First-principles data

- Y3TaO7 (space group C2221): DFT-PBE E_f -3.48 eV/atom
- LaScO3 (space group P3m1), at 4.5 GPa: DFT-r2SCAN cell volume per atom 13.4 A^3/atom; vs expt.: LaScO3 (Pnma) at ambient pressure: volume = 13.31 Å³/atom (diffraction)
- InS (space group I4/mcm), +1.5% uniaxial strain along [110]: DFT-r2SCAN unit-cell edge length a 7.910 angstrom, length of lattice vector c 6.600 angstrom, density 4.726 g/cc, mean NN distance 2.696 angstrom, d_min(S–first shell) 2.493 angstrom, first-shell S bond distance (max.) 2.496 angstrom; vs expt.: unstrained InS (orthorhombic, Pnnm): density = 5.2 g/cm³ (298 K)
- InGa2Sb3 (space group Imm2): PET-OMat-S (machine-learned potential) Debye temperature (elastic) 218.4 K
- InAlO3 (space group I4/mcm): GW (G0W0 from PBE) calculated direct gap Eg,dir 1.633 eV
- CdI2-type platinum(IV) selenide, (0001) biaxial strain, ε = -3%: PBE+D3(BJ) softest optical mode frequency at q = 0 (negative if unstable) 165.4 cm^-1
- YIn2GaN4 (space group Pmm2): DFT-PBE E_f -0.17 eV/atom
- ZnSiSb2 (space group P3m1): DFT (LDA) E_f 0.23 eV/atom
- WSSe, sheet: DFT-r2SCAN (remark: without LO-TO splitting) ω_max(Γ) 419 cm^-1
- ZrS2, sheet, +4% uniaxial strain along a shortest lattice vector, other dimensions held: DFT-PBE energy relative to the unstrained structure 13.34 meV per atom, σ2D (uniaxial, tensile positive) 2.681 N/m
- AuFeOS (space group R3m): DFT-r2SCAN (remark: doubtful: the average over energy may be far from the value at the Fermi level itself, and can even change the other way) DOS within ~0.2 eV of EF 0.389 states/eV per atom, Fermi velocity averaged over the Fermi surface 3.488 10⁵ m/s, spin polarisation near the Fermi level -26.19 %
- PbTiS3 (space group Pm-3m): DFT (LDA) DOS within ~0.2 eV of EF 0.328 states/eV per atom
- HfRuSi (space group F-43m): SevenNet-l3i5 (machine-learned potential) longitudinal wave speed cL in a polycrystal 3.861 km s⁻¹, transverse wave speed cT in a polycrystalline solid 1.480 km s⁻¹, Debye temperature (elastic) 189.8 K
- ordered HfGe0.5Si0.5O4 (space group I-4m2): PBE0@PBE calculated E_gap 7.62 eV
- Sn3HfZr2O9 (space group Cmmm): DFT-PBE electron effective mass 0.35 mₑ
- In2AuSb3 (space group Imm2): DFT-PBEsol cell volume per atom 32.4 A^3/atom